Calculated properties

[DFT-r2SCAN] Ni4GeAs (space group Pnma): mass per unit volume = 8.86 g/cm3, E_compound − E_competing phases = 46 meV atom⁻¹, cohesive energy E_c = 4.45 eV/atom, N(E_F) = 0.32 per eV per atom
[DFT-r2SCAN] PdTlSe2 (space group Cmcm): mean atomic volume = 26 Å3/atom
[r2SCAN+rVV10] Ni3Ce (space group R-3m) (remark: the magnetic order is undecided): total magnetic moment per atom = 0.0 μ_B/atom
[DD-r2SCANH with spin-orbit coupling] Zn2Mg9As4Te5 (space group R-3m): calculated band-gap energy = 1.6 eV
[DFT-HSE06] Bi16Ge3Si9O49 (space group P1): calculated band-gap energy = 5.0 eV
[DFT-r2SCAN] Zr3Co39Ga38 (space group P4/m) (remark: the magnetic order is undecided): maximum magnetic moment on an individual atom = 0.93 Bohr magnetons, magnetisation μ_0M = 0.08 T, abs(P(E_F)) = 8 %, energy of the lowest non-ferromagnetic order relative to the ferromagnetic state = -26 meV per magnetic atom
[DFT-r2SCAN] CuRu (space group R-3m), (0001) slab: work function = 4.6 eV
[DFT-HSE06] Bi2Ga4O9 (space group Pbam): calculated direct band gap = 4.39 eV, calculated E_gap with SO coupling = 4.17 eV, mass per unit volume = 7.10 g/cm3, E_compound − E_competing phases = -22 meV atom⁻¹ [experiment: band gap = 2.75 eV (powder)]
[r2SCAN+rVV10] Ta4In11Sc12RbSe36 (space group P-6m2): shear elastic modulus = 12 GPa, elastic modulus = 29 GPa
[DFT-r2SCAN] OsWNbTa (space group F-43m), (211) slab: surface energy = 3.3 J/m^2
[DFT-r2SCAN] Cs2Ni(CN)4 (space group C2/m): total magnetic moment per atom = 0.0 μ_B/atom
[DFT-r2SCAN] Sr7Ge2S6 (space group Fmm2): ΔH_f = -1.9 eV/atom